Calculated properties

tetragonal ZnLiKSbP (P4/nmm, no. 129) by rev-vdW-DF2 => total magnetic moment per atom 0.00 μB per atom
monoclinic V2CaO6 (C2/m, no. 12) by r²SCAN+U => ε_s 18.8 [measured: static permittivity = 10.2 (ceramic, microwave frequency)]
PtGe2S2 (R-3), (11-20) surface by r²SCAN+rVV10 => E_surf 0.94 J/m^2
wurtzstannite SnZnAg2S4 by r2SCAN => E_form -0.49 eV/atom
orthorhombic AlHf2Si2 (112) surface (Immm, no. 71) by r2SCAN => WF 4.29 eV
orthorhombic TaPo2Te3 (Cmcm, no. 63) by rev-vdW-DF2 => theoretical density 8.57 g cm⁻³, E_hull (compound itself excluded from the hull) 84 meV atom⁻¹, density of states at the Fermi level 0.52 per eV per atom
rhombohedral Ti4Li3SbO12 (R3, no. 146) by HSE06 => calculated E_g^dir 4.64 eV, calculated fundamental gap including spin–orbit effects 4.49 eV
tetragonal Sn2Th2YS3 (001) surface (I4/mmm, no. 139) by r²SCAN+rVV10 => E_surf 0.86 J/m^2
tetragonal ZnCd4S5 (I-4, no. 82), bands: hse06, direction: fastest, kelvin: 300, field: 100, length: 50 by ensemble Monte Carlo (on r²SCAN's valleys corrected by HSE06) => average electron velocity over the first 50 nm at 100 kV/cm 2.42 10⁷ cm/s, electron mobility parallel to the electric field (Monte Carlo) 540 cm² V⁻¹ s⁻¹
tetragonal SiO2 (I-42d, no. 122) by HSE06 => calculated E_g^dir 7.72 eV [measured: SiO2 (P42/mnm): optical gap = 8.75 eV (single crystal, 290 K, optical absorption threshold)]
RhIrS3 (R-3), temperature: 600, bands: hse06, carriers: holes, doping: 19 by phonons at Γ and the response to a field (r²SCAN+rVV10) => total (electronic + ionic) dielectric constant passed to AMSET 19.4, effective PO phonon energy ħω_PO 38 meV
monoclinic ZnCdAs4 (Cc, no. 9) by r2SCAN => E_form -0.17 eV/atom
monoclinic TiO4Se (C2/c, no. 15) by r²SCAN+D4 => E_form -2.08 eV/atom
K2NiF4-type Ba2RuO4 (I4/mmm) by Meep, on r²SCAN => WGP extinction ratio at 365 nm 8.3 dB, 365 nm transmittance as a wire-grid polarizer 76 %
O1-NiO2 by r²SCAN+U+rVV10 => lattice thermal conductivity along the a axis at room temperature from the Boltzmann transport equation with r2SCAN+U 416.44 W/m-K, lattice thermal conductivity along the b axis at room temperature (BTE, r2SCAN+U) 416.44 W/m-K, lattice thermal conductivity along the c axis at room temperature (BTE, r2SCAN+U) 5.38 W/m-K, four-phonon scattering fraction for heat-carrying modes at room temperature from the Boltzmann transport equation with r2SCAN+U 2.7 %, Λ_50 (r2SCAN+U phonon BTE, 300 K) 199.5 nm, r2SCAN+U BTE mean phonon thermal conductivity at room temperature neglecting phonon-isotope scattering 340.46 W/m-K
VWO5 (P4/nmm) by r²SCAN+U (remark: the magnetic order is undecided) => total magnetic moment per atom 0.14 μB per atom
orthorhombic ZnCdS2 (Pna21, no. 33), temperature: 300 by Boltzmann equation in PET-MAD, on a structure that the potential relaxed and DFT didn't => coherence (tunnelling) conductivity normalised to total κ_L at room temperature (BTE, MLIP force constants) 1.25 %, 4ph share of the total scattering rate of heat-carrying phonons at room temperature (phonon BTE with an ML potential) 19.7 %, phonon MFP at 50% of cumulative κ_L at room temperature from the Boltzmann transport equation with an MLIP 154.7 nm, phonon thermal conductivity along a at room temperature from the BTE with MLIP force constants 7.49 W/m-K, lattice contribution to the thermal conductivity along b at room temperature (Boltzmann transport, ML interatomic potential) 8.64 W/m-K, c-axis phonon thermal conductivity κ_ph at room temperature (Boltzmann transport equation, MLFF) 9.24 W/m-K
tetragonal Al2ZnGeN4 (I-42m, no. 121) by QSGW => QSGW direct band gap 5.45 eV
cubic Mg4B6O12Te (I-43m, no. 217) by PBEsol => fully quasi-harmonic average linear thermal expansivity at room temperature using the PBEsol functional 2.7 ppm/°C, absolute ratio of negative- to positive-Grüneisen mode contributions to thermal expansion at room temperature (PBEsol) 27 %
hexagonal CrB4O6N (P63/m, no. 176) by r²SCAN+U => E_form -2.26 eV/atom
LaCo4Sn3Sb9 (R3), temperature: 300, bands: hse06, carriers: electrons, doping: 19 by r²SCAN's bands fitted to HSE06's (with spin-orbit coupling) => band-gap energy of the bands employed, from HSE06 with spin-orbit coupling (SOC) 0.39 eV
Cu6Mn13Al5Te24 (C222) by r²SCAN+rVV10 => bulk modulus B_0 49 GPa
orthorhombic Cd2CsSbTe (Pnma, no. 62), temperature: 300 by Boltzmann equation in PET-MAD, on a structure that the potential relaxed and DFT didn't => coherence (tunnelling) conductivity normalised to total κ_L at room temperature (BTE, MLIP force constants) 14.22 %, 4ph share of the total scattering rate of heat-carrying phonons at room temperature (phonon BTE with an ML potential) 18.9 %, phonon MFP at 50% of cumulative κ_L at room temperature from the Boltzmann transport equation with an MLIP 17.0 nm, phonon thermal conductivity along a at room temperature from the BTE with MLIP force constants 0.64 W/m-K, lattice contribution to the thermal conductivity along b at room temperature (Boltzmann transport, ML interatomic potential) 0.89 W/m-K, c-axis phonon thermal conductivity κ_ph at room temperature (Boltzmann transport equation, MLFF) 0.74 W/m-K
Hf4InGaC2 (Pmma), (011) surface by r2SCAN => E_surf 1.93 J/m^2